Task: estimate the PBE result for ordered Si0.5Ge0.5 (No. 164).
Answer: computed direct gap Eg,dir 0.605 eV

Task: estimate the HSE06@PBE result for a 2D sheet of ordered Cd0.5Zn0.5F2.
Answer: computed direct gap Eg,dir 6.376 eV

Q: What does HSE06@PBE give for ordered Ba0.5Ca0.5H2 (No. 31)?
A: The computed direct gap Eg,dir is 4.210 eV.

Task: estimate the r2SCAN result for ThCN (No. 12).
Answer: computed direct gap Eg,dir 2.178 eV

Q: What does LAK give for AlGaInSb3 (No. 156) (remark: doubtful: the gap is so narrow that the bands may be crossed or inverted)?
A: The computed direct gap Eg,dir is 0.125 eV.

Task: estimate the HSE06 result for cotunnite (PbCl2) (Pnma).
Answer: computed direct gap Eg,dir 5.043 eV
In experiments on PbCl2 (Pnma), the band gap is 4.88 eV (orthorhombic, 298 K).

Q: What does HSE06@PBE give for LaTaO4 (I-4m2) (-0.5% uniaxial strain along [110])?
A: The computed direct gap Eg,dir is 4.815 eV.

Task: estimate the LDA result for Zn2BaAs2 (No. 62) (+3% uniaxial strain along [100], other dimensions held).
Answer: computed direct gap Eg,dir 0.177 eV

Q: What does PBE0@PBE give for ordered Ge0.5Si0.5S2 (No. 82) (+1.5% uniaxial strain along [001])?
A: The computed direct gap Eg,dir is 4.336 eV.

Q: What does HSE06 give for Hf2BiKO6 (No. 38)?
A: The computed direct gap Eg,dir is 5.153 eV.

Q: What does PBE0@PBE give for AlIn2P2Sb (No. 44)?
A: The computed direct gap Eg,dir is 1.598 eV.

Task: estimate the PBE+U result for tetragonal TiBaO3 (+0.75% biaxial strain in the (100) plane).
Answer: computed direct gap Eg,dir 2.683 eV
In experiments on unstrained TiBaO3 (tetragonal, P4mm), the smallest direct gap is 3.05 eV (single crystal, 298 K, from k^2 extrapolation, optical absorption edge).

Q: What does PBEsol give for ordered ZnS0.1Se0.8Te0.1 (No. 8) (-2% biaxial strain in the (001) plane)?
A: The computed direct gap Eg,dir is 0.861 eV.

Q: What does LDA give for AlGaIn4As6 (No. 8) (on the lattice of In4GaAlP6)?
A: The computed direct gap Eg,dir is 0.694 eV.

Task: estimate the HSE06@PBE result for C2SiN4 (No. 122).
Answer: computed direct gap Eg,dir 4.378 eV

Q: What does GW (G0W0@LDA) give for antifluorite Na2O (+2.4% biaxial strain in the (110) plane, other dimensions held)?
A: The computed direct gap Eg,dir is 3.739 eV.

Q: What does GW (G0W0@PBE) give for Rb2GeF6 (P-3m1)?
A: The computed direct gap Eg,dir is 10.03 eV.

Task: estimate the HSEsol result for CdCaCl4 (No. 12).
Answer: computed direct gap Eg,dir 5.095 eV

Q: What does LAK give for beta-quartz SiO2 (-3% biaxial strain in the (0001) plane)?
A: The computed direct gap Eg,dir is 5.973 eV.
Measurements on unstrained SiO2 (P42/mnm) find an optical gap of 8.75 eV (single crystal, 290 K, optical absorption threshold).

Q: What does PBE give for cubic HfSrO3 (No. 221)?
A: The computed direct gap Eg,dir is 4.172 eV.
Experiment gives HfSrO3 (Pnma) a band gap of 6.1 eV (film, spectroscopic ellipsometry).

Q: What does r2SCAN give for ordered Ga0.2Al0.8P (No. 44)?
A: The computed direct gap Eg,dir is 1.945 eV.

Q: What does B3LYP give for LiSbSe2 (Cm) (+3% biaxial strain in the (001) plane, other dimensions held) (remark: doubtful: the step to a band edge, which was taken from another method's bands, may not hold here)?
A: The computed direct gap Eg,dir is 0.889 eV.

Task: estimate the PBEsol result for Li2H6SeSO10 (P1) (remark: doubtful).
Answer: computed direct gap Eg,dir 4.083 eV

Q: What does B3LYP give for Zn3As2 (No. 206) (+2% biaxial strain in the (001) plane) (remark: doubtful: the step to a band edge, which was taken from another method's bands, may not hold here)?
A: The computed direct gap Eg,dir is 0.602 eV.
In experiments on unstrained Zn3As2 (I41/acd), the band gap is 1.0 eV.

Q: What does PBEsol give for ordered Sc0.5Al0.5N (No. 123) (+1% uniaxial strain along [100])?
A: The computed direct gap Eg,dir is 0.575 eV.

Task: estimate the PBEsol0 result for Pb3S2Se (No. 164) (-0.75% uniaxial strain along [0001]).
Answer: computed direct gap Eg,dir 1.244 eV

Task: estimate the HSE06@PBE result for ordered Ge0.5Si0.5O2 (No. 82) (+2.25% biaxial strain in the (001) plane, other dimensions held).
Answer: computed direct gap Eg,dir 6.431 eV

Q: What does HSE06@PBE give for Mg4CdO5 (Immm)?
A: The computed direct gap Eg,dir is 4.462 eV.

Task: estimate the HSEsol result for K2CdSiSe4 (I-4) (+1% uniaxial strain along [110]).
Answer: computed direct gap Eg,dir 2.841 eV

Task: estimate the PBE result for WGeSiO6 (No. 3) (-1.5% uniaxial strain along [001]).
Answer: computed direct gap Eg,dir 0.961 eV

Q: What does r2SCAN give for BiOBr (No. 62)?
A: The computed direct gap Eg,dir is 3.307 eV.
In experiments on BiOBr (P4/nmm), the smallest direct gap is 3.0 eV (293 K, optical absorption).

Task: estimate the HSE06 result for Ti4PdPt3Sn4 (P-43m) (+6.75% shear strain between [110] and [001]).
Answer: computed direct gap Eg,dir 0.880 eV